{"formula": "YRh2", "sg": "Fd-3m", "xc": "PET-MAD (a learned potential that was trained on r²SCAN), at its own relaxed structure and not DFT's", "cell volume per atom [A^3/atom]": 17.7, "experiment": "volume 17.49 Å³/atom (diffraction)"}
{"formula": "rocksalt INa", "xc": "hybrid DFT (HSE06)", "cell volume per atom [A^3/atom]": 34.2, "experiment": "volume 33.90 Å³/atom (diffraction)"}